First-principles data

Q: What does PBEsol+DMFT give for CrPd2 (P21/m)?
A: The largest lasting moment of a d shell in the paramagnet is 4.052 μB and the largest instantaneous moment of a d shell is 4.186 μB.

Q: What does DFT-PBEsol give for Ni2Au (P-3m1) (on the lattice of Rh2Au)?
A: The bulk modulus is 85 GPa.

Q: What does MACE-MPA-0 (machine-learned potential) give for tetragonal barium titanium lead oxide BaTiPb2O6 (P4mm) (remark: without LO-TO splitting)?
A: The highest zone-center phonon is 765 cm⁻¹.

Q: What does MS-B86bl give for cubic MnCo2Pb intermetallic (Fm-3m)?
A: The volume is 14 Å³ per atom.

Task: estimate the DFT-HSE06 result for tetragonal Ag2HgSiO4 (I-4) (remark: doubtful).
Answer: calculated band gap 0.5 eV

Task: estimate the SevenNet-0 (machine-learned potential) result for orthorhombic scandium tantalate (Cmmm) (-2% uniaxial strain along [010]).
Answer: energy relative to the unstrained cell 3.665 meV/atom and uniaxial stress, positive in tension -4.929 GPa

Task: estimate the DFT-r2SCAN result for tetragonal Au8Ag intermetallic (I4/mmm) (-1% uniaxial strain along [110]).
Answer: density of states within about 0.2 eV of the Fermi level 0.237 states/eV per atom

Q: What does PBEsol+DMFT give for tetragonal niobium monosulfide (I4_1md)?
A: The largest lasting moment of a d shell in the paramagnet is 0.097 μB, the largest instantaneous moment of a d shell is 1.707 μB and the mass enhancement of the quasiparticles is 1.106.

Task: estimate the optB88-vdW result for rhombohedral lead tin magnesium selenide Pb2Sn2MgSe5 (R3m) (on the lattice of Pb2Sn2MgS5).
Answer: density of states within about 0.2 eV of the Fermi level 0.025 states/eV per atom

Q: What does DFT-r2SCAN give for BaMnOsO6 (P312) (-4.5% biaxial strain in the (0001) plane)?
A: The magnetic moment is 0.6 μB per atom.

Q: What does DFT-HSE06 give for rhombohedral CdAl4P4Se (R3m)?
A: The calculated smallest direct gap is 3.122 eV.

Q: What does DFT-HSE06 give for tetragonal Sr2Cu2MgO2Se2 (I4/mmm) (at 8 GPa)?
A: The change in volume is -8.488 %.

Task: estimate the DFT-r2SCAN result for RhPdO2 (R-3m) (-2.4% uniaxial strain along [0001]).
Answer: lattice constant a 3.073 Å, lattice constant c 17.67 Å, density 8.320 g/cm³, mean distance to the nearest neighbour 1.984 Å, shortest distance from Pd to its first shell of neighbours 1.971 Å and longest distance from Pd to its first shell of neighbours 1.971 Å
When unstrained RhPdO2 (R-3m) is measured, a = 3.025 Å (single crystal, 295 K, single-crystal X-ray diffraction).

Q: What does DFT-PBEsol give for tetragonal LuCoGa5 intermetallic (P4/mmm)?
A: The formation energy is -0.5 eV per atom.

Q: What does DFT-HSE06 give for rhombohedral NiAuSn6 intermetallic (R-3)?
A: The formation energy is 0.0 eV per atom.

Task: estimate the DFT-r2SCAN result for hexagonal Zr3Co2Ga3 intermetallic (P-62m).
Answer: volume 17 Å³ per atom

Q: What does GFN1-xTB (tight binding) give for tetragonal ordered Si0.25Ge0.75 (I-42d)?
A: The volume is 24 Å³ per atom.

Q: What does PET-OMAD-S (machine-learned potential) give for tetragonal zirconium digermanide (I4/mmm)?
A: The energy relative to the P6222 structure is 170.7 meV/atom.

Q: What does DFT-PBEsol give for monoclinic Au2HgSnSSe3 (Cm)?
A: The density is 7.859 g/cm³, the lattice constant a is 8.458 Å, the lattice constant b is 8.433 Å, the lattice constant c is 7.171 Å, the β of the conventional cell is 125.8 ° and the mean distance from the Au site to its 4 nearest neighbours is 2.584 Å.

Q: What does DFT-r2SCAN give for hexagonal SrPdNi4 intermetallic (P-6m2)?
A: The formation energy is -0.1 eV per atom.

Task: estimate the DFT-PBEsol result for monoclinic C10H8As3O6Ta (C2) (remark: doubtful: it includes the strain energy of another functional's geometry).
Answer: formation energy -0.2 eV per atom

Q: What does DFT-r2SCAN give for Bi2CN2O2 (P-3m1)?
A: The bulk modulus is 106 GPa.

Task: estimate the PET-OMat-S (machine-learned potential) result for Sc6In2N (Fm-3m).
Answer: shear modulus (Hill average) 52.24 GPa, Young's modulus (Hill average) 127.4 GPa, elastic constant C11 131.3 GPa, elastic constant C12 47.78 GPa, elastic constant C44 60.66 GPa and Poisson's ratio (Hill average) 0.219

Task: estimate the DFT-r2SCAN result for Lu2AlNbO7 (Cm) (-0.8% biaxial strain in the (001) plane).
Answer: volume 14 Å³ per atom

Task: estimate the HSE03 result for Zr2Te (P63/mmc).
Answer: calculated band gap 0.0 eV

Task: estimate the r2SCAN+rVV10 result for hexagonal molybdenum chromium nitride Mo2CrN (P6_3/mmc).
Answer: density of states within about 0.2 eV of the Fermi level 0.587 states/eV per atom, spin polarisation near the Fermi level 50.10 % and largest spin moment on one atom 3.067 μB

Task: estimate the DFT-r2SCAN result for monoclinic lithium chromium bromide Li2CrBr4 (C2/m).
Answer: volume 24 Å³ per atom

Q: What does DFT-PBEsol give for tetragonal Fe4Pd3Ni intermetallic (I4/mmm) (+1.6% biaxial strain in the (001) plane)?
A: The strain normal to the (001) plane is -1.595 %.

Q: What does DFT-r2SCAN give for Li2YScS4 (P2/m)?
A: The shear modulus (Hill average) is 36.05 GPa, the Young's modulus (Hill average) is 88.92 GPa, the Poisson's ratio (Hill average) is 0.233, the longitudinal speed of sound in a polycrystal is 5.896 km/s and the transverse speed of sound in a polycrystal is 3.478 km/s.

Task: estimate the DFT-HSE06 result for trigonal tantalum tin platinum telluride TaSn2PtTe8 (P3m1).
Answer: density of states within about 0.4 eV of the Fermi level 0.395 states/eV per atom

Task: estimate the PBEsol+D3(BJ) result for monoclinic AsOF (Cc) (+3% biaxial strain in the (100) plane).
Answer: calculated band gap 4.2 eV

Task: estimate the DFT-r2SCAN result for TiMoCN (R3m).
Answer: lattice constant a 3.035 Å, lattice constant c 15.10 Å, density 7.026 g/cm³ and mean distance to the nearest neighbour 2.124 Å